Simulation summary

TlCl (space group No. 63), biaxially strained by -0.5% in the (100) plane by HSE06@PBE → calculated bandgap 2.87 eV; vs measured: unstrained TlCl (CsCl structure, Pm-3m): band gap = 3.25 eV (4.2 K, indirect, X6+ to R6-)
NiAs-type NbS by PET-OMAD-S (machine-learned potential) (remark: doubtful: it relaxed to a cell whose proportions differ from the given one's by over 8%) → V/N 15.4 Å³ per atom; vs measured: volume = 15.42 Å³/atom (diffraction)